Calculated properties

| Compound | Space group | System | Theory | Remark | Result | lab value |
|---|---|---|---|---|---|---|
| Pb6Se5Te | P3m1 | - | r2SCAN | - | mean electron effective mass 0.25 m_e | - |
| GaBNP | P3m1 | on the lattice of InBNP | PET-OMat-S (machine-learned potential) | - | elastic constant C44 23.37 GPa; Poisson's ratio (Hill average) 0.115; longitudinal speed of sound in a polycrystal 5.523 km/s; transverse speed of sound in a polycrystal 3.642 km/s; elastic Debye temperature 491.1 K | - |
| Sn$_{2}$In$_{2}$Au | C2/c | +1.2% uniaxial strain along [001] | PBE | - | volume 26.1 Å³/atom | - |
| Ga$_{2}$In$_{3}$As$_{2}$Sb$_{3}$ | Cm | -1.5% uniaxial strain along [100] | PBEsol | - | longest distance from As to its first shell of neighbours 2.635 Å; mean transverse strain 0.366 % | - |
| D019 SnFe$_{3}$ | - | +0.5% biaxial strain in the (0001) plane | PBE | - | strain normal to the (0001) plane -0.358 % | - |
| Zn$_{2}$SrGe$_{2}$ | I4/mmm | +2% biaxial strain in the (001) plane, other dimensions held | r2SCAN | - | mean distance to the nearest neighbour 2.752 Å; shortest distance from Sr to its first shell of neighbours 3.412 Å; longest distance from Sr to its first shell of neighbours 3.458 Å | - |
| GdLiAl3 | I4mm | - | MACE-MPA-0 (machine-learned potential) | - | shear modulus (Hill average) 36.48 GPa; Young's modulus (Hill average) 91.72 GPa; elastic constant C11 101.8 GPa; elastic constant C12 49.70 GPa; elastic constant C13 45.24 GPa; elastic constant C33 85.56 GPa | - |
| 1T-PtSe$_{2}$ | P$\bar{3}$m1 | - | LDA | - | density of states at the Fermi level 0.268 states/eV per atom; mean Fermi velocity 4.259 10⁵ m/s | - |
| AuCa$_{2}$N | Fm$\bar{3}$m | at 10 GPa | r2SCAN | - | calculated smallest direct gap 0.931 eV | - |
| AlB2-type ZrB2 | P6/mmm | - | PBE | - | density of states within about 0.2 eV of the Fermi level 0.104 states/eV per atom; Drude plasma energy (mean over directions) 4.461 eV; Drude plasma energy (in the basal plane) 4.542 eV; Drude plasma energy (along c) 4.293 eV; resistivity times mean free path, ρλ (mean over directions) 22.73 10⁻¹⁶ Ω m²; resistivity times mean free path, ρλ (in the basal plane) 21.87 10⁻¹⁶ Ω m² | - |
| Hf$_{2}$N$_{2}$O | Cc | - | PBE | - | volume 12.7 Å³/atom | - |
| Ge$_{5}$SiN$_{8}$ | F$\bar{4}$3m | +2% biaxial strain in the (111) plane | PBE | - | calculated band gap 1.58 eV | - |
| InGa7P5As3 | Cm | - | PBE | - | formation energy -0.36 eV/atom | - |
| C15 HfZn2 | Fd-3m | - | PBEsol | - | volume 15.8 Å³/atom | volume = 16.34 Å³/atom (diffraction) |
| GeSi$_{4}$C$_{5}$ | R3m | - | PET-MAD-S 1.6 (machine-learned potential) | - | volume 10.7 Å³/atom | - |
| Co$_{2}$IrRu | C2/m | +0.8% uniaxial strain along [010] | PBE | doubtful | net magnetic moment 0.64 μB/atom | - |
| IrMoWO$_{9}$ | P4mm | - | PBE | doubtful: the average over energy may be far from the value at the Fermi level itself, and can even change the other way | density of states within about 0.4 eV of the Fermi level 0.297 states/eV per atom | - |
| NbZr$_{3}$C$_{4}$ | R$\bar{3}$m | +2% biaxial strain in the (0001) plane, other dimensions held | PET-OMat-S (machine-learned potential) | - | energy relative to the unstrained cell 16.85 meV/atom; mean in-plane stress, positive in tension 10.28 GPa | - |
| K2PtF4 | Fmmm | - | PET-OMat-S (machine-learned potential) | - | elastic Debye temperature 167.5 K | - |
| In$_{2}$NSb | P$\bar{4}$m2 | - | PBE+D3(BJ) | - | calculated band gap 0.00 eV | - |
| SnCdLa$_{2}$O$_{6}$ | P4/mmm | on the lattice of La2ZnSnO6 | PBEsol | doubtful | density of states within about 0.2 eV of the Fermi level 0.109 states/eV per atom | - |
| MnCd$_{5}$Se$_{2}$Te$_{4}$ | Cm | - | PBE | - | lattice constant a 7.851 Å; lattice constant b 13.64 Å; lattice constant c 7.431 Å; density 5.362 g/cm³; mean distance to the nearest neighbour 2.696 Å; β of the conventional cell 90.10 ° | - |
| LiNiSe$_{2}$S$_{2}$ | P2/m | - | PET-OMat-S (machine-learned potential) | - | bulk modulus 52 GPa | - |
| Ta2Hf2CN3 | P-6m2 | - | PBE | - | calculated band gap 0.00 eV | - |